DFT results

Ta2HfSiGe (Pmc2_1, no. 26) by HSE => ΔEf -0.64 eV atom⁻¹
Al8Cu3Co3 (P-1, no. 2), V_Co[0] (13-fold site), pure-element reservoirs, 28-atom supercell by HSE (remark: doubtful: it includes the strain energy of another functional's geometry) => E_f 0.88 eV
hexagonal close-packed aluminum by WC => DOS within ~0.4 eV of EF 0.397 states/eV per atom
gallium(II) selenide (GaSe) (P-6m2, no. 187), Pb_Se (site 2 of 2), sublattice concentration 1/16 by r2SCAN+rVV10 => lattice parameter along the a axis 3.748 angstrom, lattice parameter c 16.36 angstrom, mean dopant–neighbour distance over the 3 closest atoms 2.842 angstrom, atomic volume change ΔΩ/Ω0 1.397 %
cadmium silicon phosphide (CdSiP2) (I-42d, no. 122), Mn_Si, sublattice concentration 1/10 by HSE => calculated largest gap near EF 1.060 eV, net spin magnetisation per cell 3 Bohr magnetons, largest single-site spin moment (m_max) 3.738 Bohr magnetons [experimental value: undoped CdSiP2 (chalcopyrite, I-42d): band gap = 2.3 eV]
Mo5V4 (I4/mmm, no. 139), (100) face, 9.1 Å thick by PET-MAD-S 1.6 (machine-learned potential) => surface energy 3.32 J m⁻²
In2Al2PSb3 (Cm), (010) surface, 6.6 Å film by r²SCAN => ionization potential (IP) 5.17 eV
InPd7, (100) slab, thickness of about 8 Å, with substitution of the outermost In by Mg by GGA-PBEsol => DOS within ~0.2 eV of EF 1.408 states/eV per atom
Zn2CdMgO4 (Pmm2, no. 25), V_O[0] (next to 2 Mg and 2 Zn), 32-atom host supercell by DD-r2SCANH => calculated largest gap near EF 2.905 eV, calculated occupied-unoccupied gap 2.905 eV
barium metaniobate (BaNb2O6) (C2/m, no. 12), (010) face, 7.8 Å thick by HSE => calculated E_gap 5.22 eV [experimental value: bulk BaNb2O6 (C2221): band gap = 3.77 eV (powder, diffuse reflectance)]
Al7P3As4 (Cm, no. 8) by r²SCAN => ΔEf -0.68 eV atom⁻¹
InNiRuZr (F-43m, no. 216), Hf_Zr, sublattice concentration 1/8 by HSE => DOS within ~0.4 eV of EF 0.542 states/eV per atom
Ga3InNAs3 (Pm, no. 6), V_Ga[0] (next to 4 As), pure-element reservoirs, 32-atom supercell by r2SCAN+rVV10 (remark: doubtful: it includes the strain energy of another functional's geometry) => E_f 2.01 eV
AcLi2BS4 (I-42m, no. 121) by r²SCAN => lattice parameter along the a axis 6.360 angstrom, lattice parameter c 7.507 angstrom
calcium nitride (Ca3N2) (P-3m1, no. 164), (10-11) face, 8.9 Å thick by LDA => ionization potential (IP) 2.74 eV
AlFeSc (Amm2, no. 38), V_Sc[0] (next to 5 Al, 7 Fe and 4 Sc), pure-element reservoirs, 36-atom supercell by PET-OMat-S (machine-learned potential) => E_f 2.62 eV